compound, symmetry, system, functional, result, experimental value
Bi2TeO5, Aem2, "point defect Hf_Bi (3-fold site), 1 out of 8", HSE06+D3(BJ), calculated widest gap near the Fermi level 2.822 eV; calculated gap between filled and empty levels 0.000 eV, undoped Bi2TeO5 (Aem2): band gap = 3.21 eV
RuOsSe4, P2/m, -, optPBE-vdW, calculated widest gap near the Fermi level 0.449 eV; calculated gap between filled and empty levels 0.449 eV, -
Cd2SnO4, Pbam, "Se substituting for O (5-fold site), 1 in 16", evGW@r²SCAN, calculated widest gap near the Fermi level 1.151 eV; calculated gap between filled and empty levels 1.151 eV, -
RbBrCl2, P63/mmc, "neutral Kr interstitial, 32-atom cell", HSE06, calculated widest gap near the Fermi level 3.659 eV; calculated gap between filled and empty levels 3.659 eV, -
BeCdO2, I-42d, "N substituting for O, 3.12% N", HSE06, calculated widest gap near the Fermi level 2.071 eV; calculated gap between filled and empty levels 2.071 eV; net spin moment of the cell 1 μB; largest spin moment on one atom 0.553 μB, -
Na2PtTe2, Cmc21, "point defect Va_Te^{×} (7-fold site), 30-atom supercell", HSE06, calculated widest gap near the Fermi level 0.781 eV; calculated gap between filled and empty levels 0.781 eV, -
HfTi2SiO8, P2, "F substituting for O (next to 1 Si), 1 in 16", LDA, calculated widest gap near the Fermi level 2.676 eV; calculated gap between filled and empty levels 0.000 eV, -
Cd4ZnS4Te, I-4m2, -, GGA-PBEsol, calculated widest gap near the Fermi level 0.374 eV; calculated gap between filled and empty levels 0.374 eV, -
Na2Ti6O13, C2/m, -, HSE06, calculated widest gap near the Fermi level 4.702 eV; calculated gap between filled and empty levels 4.702 eV, band gap = 3.5 eV (powder)
HgZn5Se3Te3, P3m1, "point defect Se_Zn^{×} (site 3 of 5), 36-atom supercell", M08-SO, calculated widest gap near the Fermi level 2.861 eV; calculated gap between filled and empty levels 2.861 eV, -
LiZrRhPb, F-43m, "point defect Va_Zr^{×}, 32-atom supercell", HSE06, calculated widest gap near the Fermi level 0.959 eV; calculated gap between filled and empty levels 0.000 eV, -
Na3MoCl6, P-31c, "point defect Va_Na^{×} (site 2 of 2), 40-atom supercell", GGA-PBEsol, calculated widest gap near the Fermi level 1.165 eV; calculated gap between filled and empty levels 0.000 eV, -
Mg2HgZn2S5, Cm, -, HSE06, calculated widest gap near the Fermi level 2.257 eV; calculated gap between filled and empty levels 2.257 eV, -
orthorhombic perovskite KNbO3, -, "point defect Ta_Nb, 1 out of 8", optB88-vdW, calculated widest gap near the Fermi level 2.119 eV; calculated gap between filled and empty levels 2.119 eV, -
Sc2Ag6As4O15N, Cm, -, GW (G0W0 from r²SCAN), calculated widest gap near the Fermi level 2.015 eV; calculated gap between filled and empty levels 2.015 eV, -
RbCrSnSe4, Pm, "point defect Va_Se^{×} (site 3 of 4), 28-atom supercell", r²SCAN+rVV10, calculated widest gap near the Fermi level 0.456 eV; calculated gap between filled and empty levels 0.456 eV, -
pyrochlore Lu2Ti2O7, Fd-3m, -, HSE06, calculated widest gap near the Fermi level 4.428 eV; calculated gap between filled and empty levels 4.428 eV, -
SrZrGe2O7, C2, "point defect N_O (site 3 of 4), 1 out of 21", HSE06, calculated widest gap near the Fermi level 2.878 eV; calculated gap between filled and empty levels 2.878 eV; net spin moment of the cell 1 μB; largest spin moment on one atom 0.663 μB, -
Li2In2SiS6, Cc, "point defect Va_S^{×} (site 6 of 6), 44-atom supercell", MS-PBEl, calculated widest gap near the Fermi level 2.436 eV; calculated gap between filled and empty levels 2.436 eV, undoped Li2In2SiS6 (Cc): band gap = 3.61 eV
CdZn2SSe2, I-4m2, -, HSE06, calculated widest gap near the Fermi level 2.141 eV; calculated gap between filled and empty levels 2.141 eV, -
ordered AlP0.75As0.25, I-42m, "point defect Ge_Al, 1 out of 16", r²SCAN, calculated widest gap near the Fermi level 1.516 eV; calculated gap between filled and empty levels 0.000 eV, -
In2Ga6Se7S, P3m1, -, HISS, calculated widest gap near the Fermi level 1.963 eV; calculated gap between filled and empty levels 1.963 eV, -
Cu2ZnSnS4, I-4, "Pb substituting for Zn, 1 in 4", HSE06, calculated widest gap near the Fermi level 1.066 eV; calculated gap between filled and empty levels 1.066 eV, -
ordered Mg0.5Hg0.5S, I-42d, "point defect S_i^{×}, 40-atom supercell", SOGGA, calculated widest gap near the Fermi level 0.926 eV; calculated gap between filled and empty levels 0.926 eV, -